coesite (SiO2) (C2/c): theory against experiment

Young's modulus: calculated: PBEsol 140 GPa; r2SCAN 156 GPa; r²SCAN+rVV10 156 GPa | expt.: 157.06 GPa (coesite, 298 K, isotropic aggregate average from single-crystal elastic constants)
Volume: calculated: PBE+D3(BJ) 11.49 Å³/atom; PBE 11.71 Å³/atom; MACE-MPA-0+D3(BJ) (machine-learned potential) 11.59 Å³/atom; PET-MAD-S 1.6 (machine-learned potential) 11.45 Å³/atom; non-SCC DFTB (tight binding) 11.01 Å³/atom; PET-OMat-S+D3(BJ) (machine-learned potential) 11.58 Å³/atom; PET-OMAD-S (machine-learned potential) 11.6 Å³/atom; PET-MAD-S 1.6+D3(BJ) (machine-learned potential) 11.32 Å³/atom; SevenNet-0 (machine-learned potential) 11.9 Å³/atom; r2SCAN 11.46 Å³/atom; rigid-ion Morse (force field) 11.55 Å³/atom; HSE06 11.59 Å³/atom; PET-OMat-S (machine-learned potential) 11.87 Å³/atom; PBEsol 11.59 Å³/atom | expt.: 12.71 Å³/atom (diffraction); 11.38 Å³/atom (diffraction); 11.39 Å³/atom (diffraction)
Grüneisen parameter at 300 K: calculated: r²SCAN, quasi-harmonic to first order 0.16; PBEsol, quasi-harmonic to first order 0.1; first-order quasi-harmonic phonons in HSE06 (with r²SCAN's k-mesh correction) 0.01 | expt.: 0.41 (coesite); 0.412 (coesite, 298 K)
Transverse speed of sound: calculated: r2SCAN 4.64 km/s | expt.: 4.6 km/s (coesite, single crystal, 298 K, Hill average from single-crystal constants, Brillouin scattering); 4.59 km/s (Voigt-Reuss-Hill average of measured elastic constants)
Poisson's ratio: calculated: r2SCAN 0.25 | expt.: 0.271 (coesite, single crystal, 298 K, Hill average from single-crystal constants, Brillouin scattering)
Cohesive energy: calculated: diffusion Monte Carlo on cohesion (with LDA's fixed nodes) 6.5 eV/atom; r²SCAN+rVV10 6.55 eV/atom; r2SCAN 6.46 eV/atom | expt.: 6.3685 eV per atom (coesite, 0 K)